Simulation summary

Ti₄Ir (space group I4/m) by HSE06 (remark: without LO-TO splitting) -> highest zone-center phonon frequency 289 cm-1
Mg₂Co₃Ga (space group R3̄m), (0001) in-plane biaxial strain of -1% by r2SCAN -> volume 13.7 Å³/atom
In4NP2As (space group Pm) by r2SCANh -> volume 23.2 Å³/atom
KMgVO₄ (potassium magnesium vanadate) (space group Cmcm) by PBEsol -> formation energy -2.47 eV/atom
Cs2AgRhCl6 (space group P-3m1), -2% biaxial strain in the (10-10) plane by PBEsol -> static dielectric constant 7.1
delafossite copper indium oxide (space group R3̄m) by r2SCAN (remark: without LO-TO splitting) -> highest zone-center phonon frequency 671 cm-1; vs experiment: highest zone-centre phonon 678 cm⁻¹ (3-layer polytype, powder, Raman)
LiSrBi (space group P4/nmm) by r2SCAN -> volume 29.3 Å³/atom
As₃BN₄ (space group P4̄3m), fixed In₃BN₄ cell by r2SCAN -> lowest optical phonon at the zone centre (negative if imaginary) -258.1 cm⁻¹